When Dy2O3 (Ia-3) is measured, the formation enthalpy is -1863 kJ/mol (C-type, 298.15 K). Dy2O3 [Ia-3] was studied in vdW-DF3-opt2, where its formation energy equals -3.80 eV per atom.

Within vdW-DF-cx, alpha-BaZn<sub>2</sub>As<sub>2</sub> [Pnma, orthorhombic] is found to have a formation energy of -0.72 eV per atom.

CeRh3 [Pm-3m] was studied in HSE06+D3, where its formation energy equals -0.79 eV per atom.

In experiments on SnS2 (P-3m1), the formation enthalpy is -153.6 kJ/mol (298 K). Within optB88-vdW, 1T-SnS<sub>2</sub> is found to have a formation energy of -0.44 eV per atom.

Within rev-vdW-DF2, Ba<sub>3</sub>Dy<sub>2</sub>P<sub>4</sub>S<sub>16</sub> [Pbcn, orthorhombic] is found to have a formation energy of -1.25 eV per atom.

Within HSEsol, CoGa<sub>2</sub>O<sub>4</sub> [Imma, orthorhombic] is found to have a formation energy of -1.91 eV per atom.

Within LAK, alpha-FeP<sub>4</sub> is found to have a formation energy of -0.17 eV per atom.

As measured, MnTe2 (Pa-3) has a formation enthalpy of -30 kcal/mol (298 K). Within r2SCAN+D3, pyrite-type MnTe2 [Pa-3] (remark: D3 may have made this false) is found to have a formation energy of -0.44 eV per atom.

Within LAK, half-Heusler ZrCoSb is found to have a formation energy of -0.57 eV per atom.

EuBiW<sub>2</sub>O<sub>9</sub> [Pnma, orthorhombic] was studied in BLYP, where its formation energy equals -2.33 eV per atom.

C15 LaRh<sub>2</sub> [Fd-3m, cubic] was studied in PBEsol, where its formation energy equals -0.67 eV per atom.

In the lab, YPt (Pnma) shows a formation enthalpy of -208 kJ/mol (powder, direct synthesis calorimetry at 1473 K). FeB-type YPt [Pnma, orthorhombic] was studied in r2SCAN, where its formation energy equals -1.35 eV per atom.

Within r2SCANh, Cd12Ge17B8O58 [P-4] is found to have a formation energy of -1.90 eV per atom.

MgIn2S4 [Imma] was studied in HSE06, where its formation energy equals -0.96 eV per atom.

Within MS2, cubic perovskite TlMnCl3 [Pm-3m] is found to have a formation energy of -1.20 eV per atom.

When TiSi2 (Fddd) is measured, the formation enthalpy is -171 kJ/mol (solute-solvent drop calorimetry). Within r2SCAN, C54 TiSi<sub>2</sub> [Fddd, orthorhombic] is found to have a formation energy of -0.52 eV per atom.